L10 CoNi in P4/mmm, dilute Cu solute / r²SCAN / dilute heat of solution of Cu 0.44 eV / solution enthalpy ΔH_sol of Cu at the solid solubility limit 0.44 eV / volume change per Cu solute atom 1.2 Å^3 / ΔH_sol(saturation) − ΔH_sol(elemental reference) 0.00 eV
BeCaCdF4O4S in Pmma, No. 51 / r2SCAN+U, scaled to measurement / Mn²⁺ emission energy (r2SCAN+U) 2.07 eV
BiClSe in Pnma, No. 62 / r²SCAN / bulk elastic modulus 16 GPa
AlGaO3 in P2/c, No. 13 / HSE / calculated band gap 5.94 eV [observed: AlGaO3 (alloy, R-3c): band gap = 6.45 eV (film, XPS energy-loss onset)]
Zr2GeAsSeS in P-4m2 / DFT-LDA / E_f -1.23 eV/atom
Fe9O10 in P-1, No. 2 / r2SCAN+U / modulus of rigidity 65 GPa / modulus of elasticity 172 GPa
Ti2GeSi3 in Amm2, (001) surface / r²SCAN / ΔE_H* (r2SCAN) -0.25 eV / r²SCAN adsorption energy of CO -1.06 eV / ΔE(H*) − ΔE(CO*) computed with r2SCAN 0.81 eV
Ba9Ge3N10(0001) surface in P63/m, No. 176 / r²SCAN / surface energy 0.37 J/m²
CaIn2Se4 in R-3m, (0001) surface / r2SCAN+rVV10 / surface energy 0.13 J/m²
Mg5O7Zn2 in R-3m, No. 166 / HSE06 with spin-orbit coupling where it matters, over all directions / electron effective mass m* 0.48 m_e
Au3CaCuSi4Y3 in P63/mmc, No. 194 / GGA-PBEsol / magnetic moment per atom 0.00 μB/atom
K2Se4SiZn(110) surface in I-42m, No. 121 / r²SCAN / surface energy 0.21 J/m²
AgNb in P4/nmm, No. 129 / r²SCAN / magnetic moment per atom 0.00 μB/atom
Li2Si15SnY14 in Pmm2, No. 25 / r²SCAN / E_f -0.79 eV/atom
C2FeO6Rb(0001) surface in R3, No. 146 / r2SCAN+U+rVV10 / surface energy 0.47 J/m²
InRh2Ta in I4/mmm, No. 139 / r²SCAN / modulus of rigidity 78 GPa / modulus of elasticity 211 GPa